Sc₄InN₅ (I4/mmm, No. 139), (110) face, film 4.5 angstroms in thickness by DFT (PBE) → E_vac − E_VBM 3.72 eV
cubic zirconia by DFT-LDA → average volume per atom 10.6 Å^3/atom; vs observed: volume 11.34 Å³/atom (diffraction)
CaAl₂PbSi (P3m1, No. 156), (11-20) face, film 6.5 angstroms in thickness by DFT (PBE) → E_vac − E_VBM 3.92 eV
Ga4Al2P5As (Pmm2), neutral Ga-on-P antisite (site 5 of 5), 48-atom cell by DFT (PBEsol) → mean outward displacement of first-shell atoms from the defect site 0.093 Å, largest host-atom relaxation distance 0.165 Å
TiWSi₄ (Amm2, No. 38), (010) face, film 6.7 angstroms in thickness by RPBE → mean density of states in a window of roughly ±0.2 eV centred on E_F 0.580 states/eV per atom
CuPt-type InGaP₂, (11-20) face, film 8.1 angstroms in thickness by DFT (PBE) → mean nearest-neighbour distance 2.411 Å, slab thickness between the outermost nuclei 6.832 Å, separation of the closest pair of atoms 2.348 Å
TiMoN (I41md), (110) surface, 7.4 Å film by optB88-vdW → γ_surf 2.90 J/m²
LiC6 (P6/mmm), neutral Li vacancy, under -3% of biaxial strain in the (0001) plane, 42-atom cell, C-rich by PW91 (remark: doubtful: it includes the strain energy of another functional's geometry) → ΔE_f -0.70 eV
Mg₂CdZnTe₄ (P1, No. 1), neutral Mg-on-Zn antisite (MgZn) (site 2 of 2), 32-atom supercell by DFT (PBE) → mean outward displacement of first-shell atoms from the defect site 0.102 Å, largest host-atom relaxation distance 0.109 Å
Ta₂NbCN₂ (Amm2, No. 38) by PET-MAD-S 1.6 (machine-learned potential) → formation energy per atom -1.02 eV atom⁻¹
Sc₃InGa₂N₆ (C2/m, No. 12) by DFT (PBEsol) (remark: doubtful) → effective mass of electrons 0.56 m_e
chromium(II,III) fluoride (C2/c, No. 15), neutral Cr vacancy (VCr) (6-fold site), 28-atom supercell by r2SCAN meta-GGA (remark: doubtful) → theoretical largest E_g near the Fermi energy 0.642 eV, theoretical highest occupied to lowest unoccupied eigenvalue gap 0.000 eV
Sn₂Ge₂SSe₃ (Pm, No. 6), two-dimensional crystal, 1 ML by HSE06 hybrid DFT (remark: doubtful) → electron affinity χ 3.04 eV
Sb₄SSeTe₄ (Cm, No. 8), two-dimensional crystal, 1 ML by PBE0@PBE → theoretical VBM–CBM gap 1.77 eV
Pb2ClI3 (P3m1), neutral H interstitial, 36-atom cell by DFT-LDA (remark: doubtful: the moment doesn't fit the electron count, so bands are partly filled on this k-mesh) → net μ_spin per cell 0.534 Bohr magnetons, maximum atom-resolved spin moment 0.067 Bohr magnetons
B3As2Sb (P3m1), (11-20) surface, 3.5 Å film by PW91 → electron affinity χ 4.14 eV
LaAuAl₃ (I4mm, No. 107), (100) face, film 6.5 angstroms in thickness by PET-OMAD-S (machine-learned potential) → γ_surf 1.13 J/m²
Re3Se4Cl (P-1) by PBE+D3(BJ) → average volume per atom 21.8 Å^3/atom
skippenite (Bi2Se2Te) (R-3m), sheet, 3 layers by HSE06@PBE → theoretical VBM–CBM gap 1.06 eV; vs observed: bulk Bi2Se2Te (alloy, R-3m): band gap 0.25 eV (ARPES at 10-80 K)
Fe (Fm-3m) by DFT-LDA (remark: doubtful) → average volume per atom 9.7 Å^3/atom; vs observed: volume 11.58 Å³/atom (diffraction)
Ti2SiGe (P2/m), Zn substituting for Ge, under +1.5% of biaxial strain in the (001) plane (on the ordered crystal's own axes), 1 in 6 by DFT (PBEsol) → lattice parameter a 2.866 Å, unit-cell parameter b 3.828 Å, lattice parameter c 5.533 Å, mean distance between the dopant and its 12 nearest neighbours 2.777 Å, relative change in mean atomic volume -0.492 %
monoclinic cobalt monogermanide, (100) face, film 11.4 angstroms in thickness by DFT-LDA (remark: doubtful: it includes the strain energy of another functional's geometry) → γ_surf 2.17 J/m²
CdZnSeTe (R3m, No. 160) by DFT-LDA → average volume per atom 27.0 Å^3/atom
PbSn₃O₈ (Cmmm, No. 65) by r²SCAN+D3(BJ) (remark: doubtful: it includes the strain energy of another functional's geometry) → formation energy per atom -1.77 eV atom⁻¹
Ga3As2Sb (Imm2), (010) surface, 18.8 Å film by r²SCAN+rVV10 (remark: doubtful: it includes the strain energy of another functional's geometry) → γ_surf 0.82 J/m²
tetragonal Nb₄N₃, O on the N site (ON) (site 1 of 2), site fraction 1/15 by DFT (PBE) → substitution energy -1.14 eV
tantalum diselenide, vanadium on the Ta site in a sheet, site fraction 1/12 by DFT (PBEsol) → mean density of states in a window of roughly ±0.4 eV centred on E_F 0.489 states/eV per atom, spin polarization around the Fermi energy 0.37 %, net μ_spin per cell 1.49 Bohr magnetons, maximum atom-resolved spin moment 1.126 Bohr magnetons
CdSnSb₂ (R3m, No. 160), (11-20) face, film 9.4 angstroms in thickness by DFT (PBE) → E_vac − E_VBM 4.54 eV
ilmenite sodium bismuthate, (11-20) face, film 11.2 angstroms in thickness by r²SCAN+rVV10 → electron affinity χ 5.94 eV
SrCaZn₄P₄ (C2/m, No. 12), (010) face, film 4.0 angstroms in thickness by r2SCAN meta-GGA → E_vac − E_VBM 4.43 eV
Janus SnSSe by PBE+D3(BJ) → theoretical VBM–CBM gap 0.76 eV; vs observed: SnSSe (alloy, P-3m1): band gap 1.59 eV (nanostructure, diffuse reflectance)
InGaAlAs₃ (P3m1, No. 156), (11-20) face, film 4.1 angstroms in thickness by PET-OMat-S (machine-learned potential) → γ_surf 0.43 J/m²